DFT results

1. Ga₅N₂As₂Sb [R3m], (112̄0)-oriented surface, 3.7 Å film: WC (remark: doubtful: it includes the strain energy of another functional's geometry) E_surf 0.2 J/m²
2. Hf₂Zr₄Pt₃AuNi₂Al₆ [Cm]: DFT-LDA (remark: doubtful: it includes the strain energy of another functional's geometry) formation energy referenced to the Amm2 phases of HfZr₂Pt₂NiAl₃ and HfZr₂Au₂NiAl₃ 3.532 meV per atom
3. Mo4SSe5Te2 [P1], neutral Se vacancy (site 5 of 5), 24-atom cell: DFT-LDA theoretical energy separation between the highest filled and lowest empty states 0.000 eV
4. TlCrOsO₆ [P312], (112̄0)-oriented surface, 5.1 Å film: PBEsol+SOC magnetic moment 0.1 Bohr magnetons per atom
5. Sr₃HfNb₂O₉ [P4/mmm], neutral missing strontium atom (site 1 of 2), 30-atom cell, from the pure elements: AM05 (remark: doubtful: it includes the strain energy of another functional's geometry) formation energy E_f 3.0 eV
6. MgSnO₂ [Aem2], neutral missing tin atom, 32-atom cell: HISS theoretical width of the largest electronic gap close to EF 2.581 eV, theoretical energy separation between the highest filled and lowest empty states 2.581 eV
7. Pt3Sn4 [R-3m], neutral Sn vacancy (6-fold site), 28-atom cell: r2SCAN meta-GGA DOS near EF (about ±0.4 eV) 0.341 states/eV per atom
8. Bi2O2S [Pnnm], (001) surface, 5.7 Å film: HSE06 hybrid DFT E_vac − E_VBM 5.4 eV
9. Zn₂SnSe₄ [P4̄2m], neutral zinc self-interstitial, 28-atom cell, from the pure elements: HSE06 hybrid DFT (remark: doubtful: it includes the strain energy of another functional's geometry) formation energy E_f 0.4 eV
10. Ga₂Al₃N₅ [C2/m], (001)-oriented surface, 9.2 Å film: HSE06 hybrid DFT theoretical minimum direct band gap 3.317 eV; vs measured: Ga2Al3N5 (alloy, P63mc): band gap 5.0 eV (film, 10 K, band-edge photoluminescence peak)
11. cubic Rb₃Bi [Fm3̄m], (110)-oriented surface, 6.3 Å film: MS-PBEl electron affinity 1.8 eV
12. Ti₅VRh₆ [Immm], (001)-oriented surface, 12.1 Å film: r2SCAN+D3(BJ) theoretical electronic band gap 0.0 eV
13. Y₃SeS₂ [P3̄m1], neutral sulfur self-interstitial, 24-atom cell: DFT-LDA DOS near EF (about ±0.4 eV) 0.423 states/eV per atom
14. PtSnTa₂Se₈ [P3m1], neutral missing tantalum atom (site 1 of 2), 36-atom cell, from the pure elements: HSE06+D3(BJ) (remark: doubtful: it includes the strain energy of another functional's geometry) formation energy E_f 3.8 eV
15. MgRh₂Al [P4/mmm]: r2SCAN meta-GGA a-axis lattice constant 3.011 Å, cell parameter along the c axis 6.132 Å, ρ_calc 7.678 g/cm³, mean nearest-neighbour distance 2.597 Å, shortest interatomic distance d_min 2.569 Å
16. Sc₄TiAl₃ [P4/mmm], neutral missing titanium atom, 32-atom cell: HSEsol DOS near EF (about ±0.4 eV) 0.393 states/eV per atom, spin polarization near EF -4.64 %, M_tot per cell 9.509 μ_B, maximum site-projected spin moment 1.900 μ_B
17. K₂SrZn₂S₄ [C2/m], antimony substituting for sulfur (3-fold site), 1 in 24: DFT-LDA theoretical width of the largest electronic gap close to EF 1.576 eV, theoretical energy separation between the highest filled and lowest empty states 0.077 eV
18. GaAl2N3 [Cc], (010) surface, 14.1 Å film: HSE06 hybrid DFT theoretical minimum direct band gap 3.762 eV; vs measured: GaAl2N3 (alloy, P63mc): band gap 4.87 eV (film, optical transmittance and reflectance)
19. EuRh₂Ge₂ [I4/mmm]: DFT (PBEsol) volume 18 Å³/atom
20. Cd2HgZn2Te5 [Cm], neutral Cd vacancy (site 2 of 2), 30-atom cell, from the pure elements: r2SCAN meta-GGA (remark: doubtful) formation energy E_f 2.4 eV
21. L12 ScIr₃ [Pm3̄m], hafnium substituting for scandium, 1 in 8: SevenNet-0 (machine-learned potential) substitutional energy -0.8 eV
22. LiHf₂N₃ [C2/m]: DFT-LDA (remark: doubtful) hole eff. mass (directional harmonic avg.) 0.732 m_0
23. BaSrRu2O6 [I-42m], (100) surface, 5.6 Å film: HSE06 hybrid DFT (remark: doubtful) theoretical electronic band gap 1.0 eV
24. CuI, sheet: optPBE-vdW electron affinity 2.9 eV